Calculated properties

alpha-N in Pa-3, started as Pa-3 by HSE06+D3 -> theoretical band gap 9.57 eV; vs experimental value: N2 (Pa-3): optical gap = 8.5 eV (film, 6 K, VUV absorption)
Hf<sub>2</sub>Fe<sub>7</sub> in C2/m, #12 by OFR2 -> net moment 1.54 μB/atom
Zn<sub>3</sub>Si<sub>2</sub>GeP<sub>6</sub> in C2, #5 by HSE06 (remark: doubtful: it includes the strain energy of another functional's geometry) -> energy of formation -0.31 eV/atom
HgIn<sub>4</sub>P<sub>4</sub>Te in R3m, #160 by PET-OMat-S (machine-learned potential) -> energy of formation -0.19 eV/atom
ScCuZnAl in F-43m by HSE12 -> elastic constant C44 77.32 GPa, Poisson's ratio (Hill average) 0.267, longitudinal speed of sound in a polycrystal 5.661 km/s, transverse speed of sound in a polycrystal 3.191 km/s, elastic Debye temperature 423.1 K
ordered In<sub>0.5</sub>Ga<sub>0.5</sub>As in R-3m, #166, under biaxial strain of -0.75% in the (11-20) plane by CHGNet 0.3.0 (machine-learned potential) -> volume 22.0 Å³/atom
ordered In<sub>0.4</sub>Al<sub>0.6</sub>As<sub>0.2</sub>P<sub>0.8</sub> in R3m, #160 by HISS -> mean electron mass 0.33 m_e
Sn<sub>2</sub>TiS<sub>4</sub>Se<sub>2</sub> in P3m1, #156 by PET-MAD-S 1.6+D3(BJ) (machine-learned potential) -> energy of formation -0.83 eV/atom
YMnC<sub>2</sub> in Cmcm, #63, moments aligned in the same direction by r2SCAN -> net moment 0.47 μB/atom
shcherbinaite (divanadium pentoxide) by HSE06+D3 -> volume 13.0 Å³/atom; vs experimental value: volume = 12.91 Å³/atom (diffraction)
MoNi<sub>3</sub> in Pmmm, #47 by HSE06 -> bulk modulus 243 GPa
TaCo<sub>7</sub> in Fm-3m, #225 by r2SCAN -> volume 11.5 Å³/atom
CrCu3 in Pmmn, +2% biaxial strain in the (001) plane, other dimensions held by r2SCAN -> density of states within about 0.2 eV of the Fermi level 0.433 states/eV per atom, largest spin moment on one atom 3.669 μB
carbon diselenide (CSe<sub>2</sub>) in Pbcn, #60 by HSE06+D3 -> density 2.749 g/cm³, mean distance to the nearest neighbour 1.687 Å, lattice constant a 6.308 Å, lattice constant b 8.321 Å, lattice constant c 7.822 Å, mean distance from the Se site to its first shell of neighbours 1.687 Å
YTaGe in I4/mmm, #139, at the lattice parameters of YZrGe by r2SCAN -> density of states within about 0.2 eV of the Fermi level 0.873 states/eV per atom
TiMo<sub>3</sub> in R-3m, #166 by PBEsol -> volume 15.3 Å³/atom
NpPt in Cmcm, +3% biaxial strain in the (001) plane, other dimensions held by optB88-vdW -> net moment 1.98 μB/atom
BeZn6S7 in R3m by r2SCAN -> theoretical smallest direct gap 2.934 eV
ordered Cu<sub>2</sub>CdSn<sub>0.5</sub>Si<sub>0.5</sub>SSe<sub>3</sub> in Cm, #8 by HSE06 -> volume 22.9 Å³/atom
MgBi<sub>2</sub>O<sub>4</sub> in C2/m, #12, at a pressure of 3 GPa by optB88-vdW -> theoretical smallest direct gap 2.264 eV
KIn<sub>3</sub>As<sub>2</sub>Se<sub>2</sub> in P-4m2, #115 by LDA -> theoretical smallest direct gap 0.233 eV
C<sub>18</sub>H<sub>12</sub>Br<sub>4</sub> in P-1, #2 by TM -> mean electron mass 0.66 m_e
coesite (silicon(IV) oxide), under biaxial strain of +1% in the (100) plane by GW (G₀W₀@r2SCAN) -> theoretical band gap 8.91 eV; vs experimental value: unstrained SiO2 (phase not stated): band gap = 9.0 eV (300 K)
ZrCo<sub>2</sub>As<sub>2</sub> in P-3m1, #164 by PBEsol -> volume 15.4 Å³/atom
Mg2PbZnTe4 in Pm, +1% uniaxial strain along [100] by r2SCAN -> longest distance from Mg to its first shell of neighbours 2.953 Å, mean transverse strain -0.211 %
Ru<sub>2</sub>Co<sub>3</sub>Ga in Cmmm, #65, at the lattice parameters of Fe<sub>2</sub>Co<sub>3</sub>Ga by PBEsol -> density of states within about 0.2 eV of the Fermi level 1.112 states/eV per atom, spin polarisation near the Fermi level -9.58 %, largest spin moment on one atom 0.972 μB
YLuTa<sub>2</sub>O<sub>8</sub> in I-4, #82 by mBJ -> theoretical smallest direct gap 5.865 eV
HfNi<sub>6</sub>Ge<sub>6</sub> in P6/mmm, #191 by LDA (remark: doubtful: it includes the strain energy of another functional's geometry) -> energy of formation -0.43 eV/atom
FeTeCl<sub>7</sub> in P1, #1 by PET-OMat-S+D3(BJ) (machine-learned potential) -> volume 28.3 Å³/atom; vs experimental value: volume = 29.35 Å³/atom (diffraction)
Sc2MnTeO8 in Cmmm, spins ferromagnetic by PBEsol (remark: doubtful: two programs disagree under PBEsol) -> reflectance at 589 nm 23.34 %, extinction coefficient at 193 nm 1.400
C<sub>3</sub>H<sub>6</sub>NSb in C2/c, #15, at a pressure of 2 GPa by r2SCAN+D3(BJ) (remark: without LO-TO splitting) -> top optical phonon 3202 cm-1
Sn<sub>2</sub>BeCd<sub>3</sub>Se<sub>6</sub> in P3m1, #156 by HSE06 -> theoretical band gap 0.79 eV